How well do first-principles methods describe C12H6Li2O4 (P21/c)?

Volume. Experiment gives 9.82 Å³/atom (298 K, diffraction). Calculations give 9.32 Å³/atom with r2SCAN+rVV10.